Calculated properties

compound & space group & case & functional & remark & calculated minimum direct energy gap [eV] & measured \\
\hline
chalcopyrite MnGeAs$_{2}$ & - & single point on the r2SCAN geometry & r²SCAN0 & - & 2.74 & - \\
monoclinic aluminum chloride & C2/m, no. 12 & - & PBEsol & - & 5.38 & - \\
Na$_{6}$Si$_{3}$OS$_{8}$ & #14 & - & PBE0 & - & 5.35 & - \\
Bi$_{2}$Cs$_{3}$I$_{6}$Cl$_{3}$ & #164 & - & HSE06, corrected for spin-orbit coupling & - & 2.15 & optical gap = 2.07 eV \\
PbLi$_{2}$GeS$_{4}$ & #121 & - & HSE06 & - & 3.15 & - \\
chalcopyrite AlCuSe$_{2}$ & - & - & PBE0 & - & 2.93 & band gap = 2.67 eV (direct) \\
ZrCuRbSe$_{3}$ & #63 & using the r2SCAN-rVV10 relaxed structure & r²SCAN0 & - & 1.85 & band gap = 0.95 eV (diffuse reflectance) \\
Sn$_{3}$NaK$_{3}$Se$_{8}$ & #125 & using the r2SCAN-rVV10 relaxed structure & DD-r²SCANH with spin-orbit coupling & - & 2.85 & - \\
Zn2PN3 & Cmc21 & on the r2SCAN structure & r²SCAN0 & - & 6.00 & - \\
In$_{2}$BP$_{3}$O$_{12}$ & #176 & single point on the r2SCAN geometry & r²SCAN with spin-orbit coupling & - & 4.86 & - \\
Sr$_{4}$V$_{2}$O$_{21}$Se$_{6}$ & #43 & single point on the r2SCAN geometry & HSE06 with spin-orbit coupling & - & 4.14 & band gap = 2.66 eV (powder, UV-vis diffuse reflectance) \\
Li2In2SiS6 & Cc & on the r2SCAN structure & HSE06 with spin-orbit coupling & - & 3.26 & band gap = 3.61 eV \\
α-TeO2 & P41212 & - & r²SCAN+D3 & - & 3.53 & smallest direct gap = 3.79 eV (alpha-TeO2 (paratellurite), powder, diffuse reflectance spectroscopy) \\
RbAuI3 & C2/m & - & vdW-DF2 & - & 0.71 & - \\
Tl3VS4 & I-43m & on the r2SCAN+rVV10 structure & G₀W₀@r²SCAN, plus r²SCAN's shift by spin-orbit coupling & - & 2.88 & band gap = 1.76 eV (cubic, photoconductivity) \\
HoPO$_{4}$ & #141 & - & r²SCAN0 & 4f levels left out & 9.41 & - \\
CdEuGeS$_{4}$ & #40 & - & PBE0 & - & 3.02 & band gap = 2.5 eV \\
GaSb & - & using the r2SCAN-rVV10 relaxed structure & DD-RSH-CAM with spin-orbit coupling & - & 0.75 & band gap = 0.7 eV (cubic, 300 K) \\
AsI3 & R-3 & on the r2SCAN+rVV10 structure & DD-RSH-CAM with spin-orbit coupling & - & 2.98 & - \\
K2AgVS4 & Fddd & - & r²SCAN+D4 & - & 1.63 & - \\
CaI$_{2}$ & #164 & - & B3LYP & it relaxed far from the starting structure & 5.80 & - \\
CsSbS$_{2}$ & #14 & - & PBE0 & - & 3.44 & - \\
VNa$_{3}$B$_{6}$O$_{13}$ & #19 & - & r²SCAN0 & - & 6.44 & - \\
KBO$_{2}$ & #167 & - & HSE06 & - & 5.87 & - \\
NbS$_{2}$Cl$_{2}$ & #12 & using the r2SCAN-rVV10 relaxed structure & G₀W₀@r²SCAN & - & 2.83 & - \\
BaNd2Ti3O10 & P21/m & - & PBE+D3 & 4f levels left out & 2.34 & - \\
CoCO$_{3}$ & #167 & - & PBE+U & - & 2.99 & - \\
marcasite-type OsSb$_{2}$ & - & - & HSEsol & - & 1.46 & - \\
orthorhombic RhLaO$_{3}$ & - & - & HSEsol & - & 2.13 & band gap = 1.35 eV \\
FeSb$_{2}$O$_{4}$ & #135 & - & revPBE+D3 & D3 may have made this false & 0.40 & - \\
SnMgSrSe$_{4}$ & #43 & - & r²SCANh & - & 3.02 & - \\
CsTa3O6(SeO3)2 & P-3m1 & on the r2SCAN structure & B3LYP & - & 4.51 & - \\